Calculated properties

compound; space group; case; method; remark; result; experiment
LiMnAsO4; I-4; (100) surface, 5.0 Å film; PBE; -; ionization potential 5.07 eV; -
GeSb2Se2Te2; -; 2D form; PBEsol; doubtful; electron affinity 5.02 eV; -
molybdenum mononitride; #194; Ti-for-Mo substitution (Ti_Mo) (site 1 of 2), -0.8% (0001) epitaxial strain, dopant fraction 1/16; PET-OMat-S (machine-learned potential); -; substitution energy -3.00 eV; -
C15 Mg2Pr; -; -; PBEsol+D3(BJ)+U; -; "density of states within about 0.4 eV of the Fermi level 1.488 states/eV per atom; spin polarisation near the Fermi level 45.83 %; largest spin moment on one atom 2.515 μB"; ordered moment = 2 μB (for Pr, neutron powder diffraction)
Ge2STe; #6; neutral Ge self-interstitial (Ge_i), 32 atoms per supercell, pure elements as reference; vdW-DF-cx; doubtful: it includes the strain energy of another functional's geometry; defect formation energy 1.20 eV; -
Pt2Si3; #194; neutral Pt-on-Si antisite defect (Pt_Si) (4-fold site), 30-atom supercell; PBE; -; density of states within about 0.4 eV of the Fermi level 0.285 states/eV per atom; -
Ta2NbC3; #71; (010) surface, 9.0-Å-thick slab; r2SCAN; -; density of states within about 0.2 eV of the Fermi level 0.318 states/eV per atom; -
GeSiO4; #113; -; PBEsol; -; calculated band gap 2.64 eV; -
LiAg; P63/mmc; (10-10) surface, 7.6 Å film; revPBE; -; density of states within about 0.2 eV of the Fermi level 0.314 states/eV per atom; -
CoWP; #62; (001) surface, 13.4-Å-thick slab; r2SCAN+rVV10; -; work function 4.39 eV; -
Cs3La3Si2I4; #9; Hf-for-La substitution (Hf_La) (site 1 of 3), substituted fraction x = 1/6; PBEsol; doubtful: it includes the strain energy of another functional's geometry; substitution energy 2.12 eV; -
SnGeSeTe; #6; 2D form, N = 2 layers; PBE; doubtful; electron affinity 4.64 eV; -
wurtzite magnesium oxide; -; -; MACE-MPA-0+D3(BJ) (machine-learned potential); -; energy of formation -2.84 eV per atom; MgO (NaCl type, Fm-3m): formation enthalpy = -601.7 kJ/mol (298 K)
MgCdS2; #156; neutral Mg vacancy (V_Mg), 36 atoms per supercell, pure elements as reference; SevenNet-l3i5+D3(BJ) (machine-learned potential); -; defect formation energy 4.82 eV; -
GeSi5N8; #82; neutral Ge-on-Si antisite defect (Ge_Si) (site 2 of 2), 28-atom supercell; GFN1-xTB (tight binding); -; "calculated widest gap near the Fermi level 3.681 eV; calculated gap between filled and empty levels 3.681 eV"; -
Sc3In5BAl3N12; #157; -; PET-OMat-S (machine-learned potential); -; "elastic constant C44 47.03 GPa; highest zone-centre vibration of the computed cell 745.9 cm⁻¹; Poisson's ratio (Hill average) 0.317; longitudinal speed of sound in a polycrystal 6.696 km/s; transverse speed of sound in a polycrystal 3.465 km/s; elastic Debye temperature 488.3 K"; -
W2Mo2SeTe7; Pm; -; r2SCAN+rVV10; -; density of states within about 0.4 eV of the Fermi level 0.248 states/eV per atom; -
MoAg; P21/m; (010) surface, 10.2 Å film; r2SCAN+SOC; doubtful: it includes the strain energy of another functional's geometry; surface energy 1.94 J/m²; -
ZrPI; P3m1; -; HSE06; -; calculated smallest direct gap 2.413 eV; -
GeSi2N4; #11; (010) surface, 7.5-Å-thick slab; HSE06@PBE; -; calculated band gap 2.11 eV; -
Ba2CdAs2; #36; (100) surface, 9.1-Å-thick slab; PBEsol; -; ionization potential 3.47 eV; -
Pb2SSe; #166; (11-20) surface, 8.5-Å-thick slab; HSE06@PBE; -; electron affinity 3.27 eV; -
chalcopyrite magnesium silicon arsenide; -; neutral Si-on-As antisite defect (Si_As), 32-atom supercell; r2SCAN; -; "net spin moment of the cell 1 μB; largest spin moment on one atom 0.202 μB"; -
NbNiAl2; #119; (100) surface, 5.7-Å-thick slab; PBE; -; work function 4.21 eV; -